HfS3 (P21/m): theory against experiment

Band gap
- calculated, G0W0@r2SCAN, by G0W0, as the ionisation rates use it: 2.33 eV
- calculated, SCAN0: 2.84 eV
- calculated, GW (G0W0@PBE): 1.86 eV
- calculated, PBE0: 2.87 eV
- calculated, DD-PBE0: 1.90 eV
- calculated, DFT (PBE): 1.01 eV
- calculated, DFT-LDA: 0.85 eV
- calculated, rVV10: 1.17 eV
- calculated, GW (G0W0@r2SCAN): 2.33 eV
- calculated, r2SCAN+D4: 1.48 eV
- calculated, vdW-DF-C09: 1.00 eV
- calculated, DFT (PBEsol): 0.94 eV
- calculated, DFT (r2SCAN): 1.40 eV
- calculated, hybrid DFT (HSE06): 1.97 eV
- expt.: 2.8 eV (optical gap, ZrSe3 type, optical absorption)
- expt.: 1.95 eV (optical gap, ZrSe3 type, diffuse reflectance spectroscopy)
- expt.: 2.45 eV (monoclinic P2_1/m, single crystal, UV-VIS absorption)

Density
- calculated, r2SCAN+D3(BJ): 5.636 g/cm³
- calculated, PBE+D3(BJ): 5.746 g/cm³
- calculated, HSE06+D3: 5.545 g/cm³
- calculated, DFT (r2SCAN): 5.38 g/cm³
- calculated, rev-vdW-DF2: 5.6 g/cm³
- calculated, r2SCAN+D3: 5.59 g/cm³
- calculated, r2SCAN+rVV10: 5.58 g/cm³
- calculated, r2SCAN+D4: 5.52 g/cm³
- expt.: 5.7 g/cm³

Highest zone-center phonon (calculated without LO-TO splitting)
- calculated, MACE-MPA-0+D3(BJ) (machine-learned potential): 482 cm⁻¹
- calculated, rVV10: 491.3 cm⁻¹
- calculated, PET-OMat-S+D3(BJ) (machine-learned potential): 519.5 cm⁻¹
- calculated, optB88-vdW: 495.6 cm⁻¹
- calculated, r2SCAN+D3(BJ): 533.6 cm⁻¹
- calculated, PBE+D3(BJ): 506.4 cm⁻¹
- calculated, DFT-LDA: 494.9 cm⁻¹
- calculated, HSE06+D3: 553.7 cm⁻¹
- calculated, r2SCAN+rVV10: 531 cm⁻¹
- expt.: 525 cm⁻¹ (Bu diatomic S-S stretch, infrared transmission)
- expt.: 524 cm⁻¹ (monoclinic P2_1/m, single crystal, 300 K, Raman)